Calculated properties

Task: estimate the r2SCAN result for Ni7Be (Fm-3m).
Answer: volume 10 Å³ per atom

Q: What does r2SCAN give for MgGa2O4 (P213)?
A: The volume is 10 Å³ per atom.

Q: What does r2SCAN give for Ge2Ni3 (P-6m2)?
A: The volume is 13 Å³ per atom.

Task: estimate the r²SCAN+rVV10 result for Ge8S3Tl4 (R-3m).
Answer: volume 26 Å³ per atom

Task: estimate the r2SCAN result for WC-type chromium monocarbide (P-6m2).
Answer: volume 8 Å³ per atom

Task: estimate the r2SCAN result for Hf2B2N (P-6m2).
Answer: volume 11 Å³ per atom

Task: estimate the r2SCAN result for Fe2Mn3 (P4132).
Answer: volume 13 Å³ per atom

Q: What does r²SCAN+rVV10 give for Co2SnTeZr2 (I-42d)?
A: The volume is 18 Å³ per atom.

Q: What does r²SCAN+rVV10 give for Ba4P4Pt3Si16 (P-43n)?
A: The volume is 20 Å³ per atom.

Task: estimate the r²SCANh result for GaAlGe2Si4Te2 (R3m).
Answer: volume 25 Å³ per atom

Task: estimate the r2SCAN result for C10H2F3 (Amm2).
Answer: volume 9 Å³ per atom

Q: What does r²SCANh give for In3AsP2 (Imm2)?
A: The volume is 26 Å³ per atom.

Q: What does r2SCAN give for B6Mg4O13 (I-43m)?
A: The volume is 9 Å³ per atom.

Q: What does PBEsol give for Ga2Ir2Si (P-3m1)?
A: The volume is 15 Å³ per atom.

Q: What does r2SCAN give for GeO6Si2 (C2)?
A: The volume is 13 Å³ per atom.

Task: estimate the r2SCAN result for Au3ClRb4 (Im-3m).
Answer: volume 34 Å³ per atom

Q: What does r2SCAN give for CN4Ti4V (I4/mmm)?
A: The volume is 9 Å³ per atom.

Task: estimate the r2SCAN result for MgO4Ta2 (Pnnm).
Answer: volume 11 Å³ per atom

Task: estimate the r2SCAN result for AuLaO3 (Pbcm).
Answer: volume 15 Å³ per atom
As measured, it has a volume of 15.02 Å³/atom (diffraction).

Task: estimate the r²SCAN+U result for FeMnO3 (P-1).
Answer: volume 10 Å³ per atom

Q: What does rev-vdW-DF2 give for BaPtSrZn (R3m)?
A: The volume is 34 Å³ per atom.

Q: What does r2SCAN give for Mn3B4 (Immm)?
A: The volume is 8 Å³ per atom.
Experiment gives it a volume of 8.24 Å³/atom (diffraction).

Task: estimate the r2SCAN result for Ga12LiPr4 (Im-3m).
Answer: volume 21 Å³ per atom

Q: What does r2SCAN give for spinel GeN4Sn2?
A: The volume is 12 Å³ per atom.